Nb2Cr4Mo3 in P-3m1, no. 164 by RPA@r²SCAN -> formation energy 0.02 eV/atom
NbMo2S4 in C2/m, no. 12 by DFT (LDA) -> density of states within about 0.2 eV of the Fermi level 0.453 states/eV per atom
CrIr3 in Pm-3m, no. 221 by DFT-PBEsol -> elastic Debye temperature 485.1 K
BaMgAg2Ta2O8 in P-3, no. 147 by DFT-PBEsol -> bulk modulus 91 GPa
Lu4BiSbS4 in P4/mmm, no. 123 by OFR2 (remark: doubtful) -> density of states within about 0.2 eV of the Fermi level 0.560 states/eV per atom
chalcopyrite ZGP, -0.5% biaxial strain parallel to (110) by vdW-DF2 -> hole mass (harmonic mean over directions) 0.105 m_e, energy relative to the unstrained cell 0.777 meV/atom, mean in-plane stress, positive in tension -0.694 GPa; vs measured: unstrained ZnGeP2 (I-42d): hole mass 0.5 m_e (260 to 430 K, transport)
rhombohedral sulphur, +2.25% biaxial strain parallel to (0001) by HSE06+D3 -> volume 26.9 Å³/atom; vs measured: unstrained S (R-3): volume 23.56 Å³/atom (183 K, diffraction)
Ba2NiP2 in I4/mmm, no. 139 by PBEsol+SOC -> density of states within about 0.2 eV of the Fermi level 0.826 states/eV per atom, largest spin moment on one atom 0.552 μB, largest orbital moment on one atom, in size 0.033 μB
CrFCl2 in Immm, no. 71, +2% biaxial strain parallel to (001) by SCAN -> hole mass (harmonic mean over directions) 1.946 m_e, largest spin moment on one atom 2.888 μB
ordered ZrS0.2Se1.8 in P3m1, no. 156, -3% biaxial strain parallel to (0001) by HSE06+D3 -> lattice constant a 3.650 Å, lattice constant c 31.73 Å, density 5.439 g/cm³, mean distance to the nearest neighbour 2.643 Å, shortest distance from Zr to its first shell of neighbours 2.541 Å, longest distance from Zr to its first shell of neighbours 2.671 Å
Ga3PAs2 in C2/c, no. 15 by HISS (remark: doubtful: it includes the strain energy of another functional's geometry) -> energy relative to the C2/m order with 56% unlike pairs -1.894 meV/atom
LaAu2ScO4 in C2/m by DFT-HSE06 -> formation energy -2.28 eV/atom
NiAs-type niobium monosulfide, pressure: 2.5 GPa by DFT (LDA) -> density of states within about 0.2 eV of the Fermi level 0.631 states/eV per atom, mean Fermi velocity 5.345 10⁵ m/s
In6AlSb7 in R3, no. 146 by SevenNet-0+D3(BJ) (machine-learned potential) -> shear modulus (Hill average) 11.56 GPa, Young's modulus (Hill average) 31.86 GPa, elastic constant C11 60.15 GPa, elastic constant C12 35.85 GPa, elastic constant C13 34.23 GPa, elastic constant C33 61.73 GPa
Y4Au3Sb in I4/mmm, no. 139, same cell size and shape as Ca4Au3Sb by DFT-HSE06 -> density of states within about 0.2 eV of the Fermi level 0.508 states/eV per atom
Cd7In3O2 in Cmmm, no. 65 by DFT-r2SCAN -> density 7.412 g/cm³, mean distance to the nearest neighbour 2.531 Å, lattice constant a 5.032 Å, lattice constant b 29.66 Å, lattice constant c 3.492 Å, mean distance from the Cd site to its first shell of neighbours 2.436 Å